DFT results

BEEF-vdW gives CaTi2O4 (Cmcm) an atomic volume of 11.1 Å³/atom. In experiments on it, the volume is 10.87 Å³/atom (diffraction).
r2SCAN+rVV10 predicts that a substitutional Mn impurity at the Cu site in stannite CdCu₂S₄Sn (1 out of 8) (remark: doubtful: the moment doesn't fit the electron count, so bands are partly filled on this k-mesh) has a net μ_spin per cell of 4.526 Bohr magnetons and a largest local spin magnetic moment μ_spin of 4.244 Bohr magnetons.
WC predicts that a PbTe₂(001) slab (Pa3̄) (d_slab = 15.3 Å) (remark: doubtful: it includes the strain energy of another functional's geometry) has a γ_surf of 0.22 J/m².
rev-vdW-DF2 gives TaNbCl6Br2 (C2) a formation energy from the elements of -1.41 eV per atom.
PBEsol gives TiW₃ (Immm) an electronic DOS in a window of about ±0.2 eV centered on the Fermi energy of 0.724 states/eV per atom and an avg. Fermi velocity vF of 4.617 10⁵ m/s.
SOGGA predicts that a substitutional La impurity at the Ba site in BaCuPt (P6̄m2) (1 out of 8) has an electronic DOS in a window of about ±0.4 eV centered on the Fermi energy of 0.434 states/eV per atom.
r2SCAN predicts that an Ag₂IrY₃(101̄0) slab (P3̄m1) (d_slab = 4.3 Å) has a mean nearest-neighbour distance of 2.951 Å, a separation of the film's two opposite outermost atomic planes of 2.861 Å and a shortest interatomic distance d_min of 2.919 Å.
r2SCAN+D3(BJ) predicts that a two-dimensional crystal of InO₃Sb (R3̄) (2 monolayers) has a direction-averaged hole mass mh (harmonic mean) of 2.052 m_e.